Simulation summary

We ran EAM (force field) on Fe2CoPt3Ni2 [Cmmm] (remark: without LO-TO splitting) and found that its top zone-centre optical mode is 260 1/cm.
When zinc-blende ZnO (+1.5% [111] uniaxial strain) is calculated with PBEsol (remark: without LO-TO splitting), the top zone-centre optical mode is 382 1/cm. In the lab, unstrained ZnO (P63mc) shows a highest zone-centre phonon of 551.7 cm⁻¹ (single crystal, 10 K, inelastic neutron scattering).
We ran SevenNet-l3i5 (machine-learned potential) on Mg$_{4}$AsCl$_{5}$ [P-62m] (remark: without LO-TO splitting) and found that its top zone-centre optical mode is 325 1/cm.
We ran PBEsol on Sc$_{4}$YN$_{5}$ [R-3m] (remark: without LO-TO splitting) and found that its top zone-centre optical mode is 624 1/cm.
When CSi$_{5}$ [P-3m1] is calculated with GFN1-xTB (tight binding) (remark: without LO-TO splitting), the top zone-centre optical mode is 639 1/cm.
We ran r2SCAN on low cristobalite (SiO$_{2}$) (remark: without LO-TO splitting) and found that its top zone-centre optical mode is 1199 1/cm. Experimentally, it has a highest zone-centre phonon of 1196 cm⁻¹ (powder, infrared spectroscopy).
We ran PET-OMat-S (machine-learned potential) on Na$_{2}$NiCl$_{4}$ [I4$_{1}$/amd] (remark: without LO-TO splitting) and found that its top zone-centre optical mode is 263 1/cm.
When half-Heusler ScAuSn [F-43m] (+1.5% uniaxial strain along [001]) is calculated with CHGNet 0.3.0+D3(BJ) (machine-learned potential) (remark: without LO-TO splitting), the top zone-centre optical mode is 132 1/cm.
We ran rVV10 on 1T-TiSSe (remark: without LO-TO splitting) and found that its top zone-centre optical mode is 338 1/cm.
We ran PBEsol on BaAg$_{2}$O$_{2}$ [I4$_{1}$/amd] (in the SrAg$_{2}$O$_{2}$ lattice) (remark: without LO-TO splitting) and found that its top zone-centre optical mode is 590 1/cm.
When AlMoN$_{2}$ [P6$_{3}$/mmc] is calculated with PET-OMat-S (machine-learned potential) (remark: without LO-TO splitting), the top zone-centre optical mode is 680 1/cm.
When Ti$_{2}$HfMoSi$_{4}$ [Pmm2] is calculated with PET-OMat-S (machine-learned potential) (remark: without LO-TO splitting), the top zone-centre optical mode is 387 1/cm.
When WAg [Pm-3m] (at 8 GPa) is calculated with EAM (force field) (remark: without LO-TO splitting), the top zone-centre optical mode is 203 1/cm.
When B2 TiRu [Pm-3m] (+2.4% uniaxial strain along [110]) is calculated with PBE (remark: without LO-TO splitting), the top zone-centre optical mode is 224 1/cm.
When ZrNbSiGe [Pmm2] is calculated with PET-OMat-S (machine-learned potential) (remark: without LO-TO splitting), the top zone-centre optical mode is 339 1/cm.
When HfZrGe$_{2}$O$_{8}$ [I-4] is calculated with MACE-MPA-0+D3(BJ) (machine-learned potential) (remark: without LO-TO splitting), the top zone-centre optical mode is 743 1/cm.
When Cs$_{2}$SiF$_{6}$ [Fm-3m] is calculated with r2SCAN (remark: without LO-TO splitting), the top zone-centre optical mode is 726 1/cm. As measured, Cs2SiF6 (Fm-3m) has a highest zone-centre phonon of 723 cm⁻¹ (powder, infrared absorption in Nujol mull).
When IrCo3Si4 [R3] (-3% biaxial strain in the (0001) plane, other dimensions held) is calculated with PBE (remark: without LO-TO splitting), the top zone-centre optical mode is 457 1/cm.
We ran PET-MAD-S 1.6 (machine-learned potential) on SnGe$_{3}$Si$_{2}$N$_{8}$ [Pm] (remark: without LO-TO splitting) and found that its top zone-centre optical mode is 1002 1/cm.
We ran PBEsol on W2MoSi6 [C222] (remark: without LO-TO splitting) and found that its top zone-centre optical mode is 421 1/cm.
We ran PBEsol on HfTiO$_{4}$ [P-4m2] (in the HfZrO$_{4}$ lattice) (remark: without LO-TO splitting) and found that its top zone-centre optical mode is 636 1/cm.
We ran PET-OMAD-S (machine-learned potential) on Hg$_{2}$SSe [P3m1] (remark: without LO-TO splitting) and found that its top zone-centre optical mode is 242 1/cm.
We ran PBE on hcp Co [P6$_{3}$/mmc] (remark: without LO-TO splitting) and found that its top zone-centre optical mode is 236 1/cm.
When orthorhombic perovskite KNbO$_{3}$ (under +4.5% shear between [001] and [010]) is calculated with PBE (remark: without LO-TO splitting), the top zone-centre optical mode is 633 1/cm. Experimentally, unstrained KNbO3 (orthorhombic perovskite, Amm2) has a highest zone-centre phonon of 600 cm⁻¹ (ceramic, 300 K, Raman).
When Hf2TiSnO8 [P-42m] is calculated with PBE (remark: without LO-TO splitting), the top zone-centre optical mode is 709 1/cm.
We ran PET-OMat-S (machine-learned potential) on PbTiO2S [P4/mmm] (at 2.5 GPa) (remark: without LO-TO splitting) and found that its top zone-centre optical mode is 388 1/cm.
When BaSrZr2O6 [Pmm2] is calculated with PBEsol (remark: without LO-TO splitting), the top zone-centre optical mode is 752 1/cm.
When PbSnSSe [Pmm2] is calculated with PET-OMat-S (machine-learned potential) (remark: without LO-TO splitting), the top zone-centre optical mode is 157 1/cm.
When cubic Cs$_{2}$AgSbCl$_{6}$ ((001) biaxial strain, ε$_{∥}$ = +3%, ε$_{⊥}$ = 0) is calculated with PBEsol (remark: without LO-TO splitting), the top zone-centre optical mode is 247 1/cm. Measurements on unstrained Cs2AgSbCl6 (Fm-3m) find a highest zone-centre phonon of 288 cm⁻¹ (powder, Raman).
When HfH$_{2}$ [I4/mmm] (in the TiH$_{2}$ lattice) is calculated with r2SCAN (remark: without LO-TO splitting), the top zone-centre optical mode is 1644 1/cm.
We ran PBE on vacancy-ordered double perovskite Rb2TeCl6 [Fm-3m] (remark: without LO-TO splitting) and found that its top zone-centre optical mode is 276 1/cm. As measured, Rb2TeCl6 (Fm-3m) has a highest zone-centre phonon of 300 cm⁻¹ (powder, Raman).
We ran MACE-MPA-0+D3(BJ) (machine-learned potential) on InYO$_{3}$ [P3m1] (remark: without LO-TO splitting) and found that its top zone-centre optical mode is 490 1/cm. In experiments on InYO3 (P63cm), the highest zone-centre phonon is 611 cm⁻¹ (powder, 295 K, Raman).